Q: What does DFT (PBEsol) give for orthorhombic SnPdAg2 (Pmn2_1)?
A: The energy of formation is -0.22 eV/atom.

Task: estimate the HSE06@PBE result for CuPt-ordered InAlP2 (R3m).
Answer: calculated band gap 2.06 eV
In experiments on In0.5Al0.5P (zincblende random alloy, F-43m), the smallest direct gap is 2.6 eV (film, low-temperature optical absorption).

Task: estimate the r2SCAN meta-GGA result for tetragonal Li3PS2Se2 (P-42_1m) (remark: doubtful: it includes the strain energy of another functional's geometry).
Answer: energy of formation -0.99 eV/atom

Q: What does DFT (PBE) give for Ta5NbW6 (Cm)?
A: The mean distance from Nb to its 8 nearest neighbours is 2.811 Å and the mean distance from Ta to its 8 nearest neighbours is 2.820 Å.

Q: What does WC give for moissanite-6H (SiC)?
A: The calculated widest gap near the Fermi level is 1.942 eV and the calculated gap between filled and empty levels is 1.942 eV.
Experimentally, SiC (P63mc) has a band gap of 2.86 eV (6H, 300 K).

Task: estimate the PET-MAD-S 1.6 (machine-learned potential) result for a neutral vacancy on the Li sublattice (VLi) (site 1 of 2) in monoclinic ZnLi2 (Cm) (Zn-rich limit, 27-atom supercell).
Answer: defect formation energy 0.52 eV

Task: estimate the DFT (PBEsol) result for the (001) surface of C49 TiSi2 (Cmcm) (7.1 Å slab).
Answer: density of states within about 0.2 eV of the Fermi level 0.459 states/eV per atom

Task: estimate the r2SCAN meta-GGA result for the (110) surface of rock-salt RbBr (4.8 Å slab).
Answer: electron affinity 1.13 eV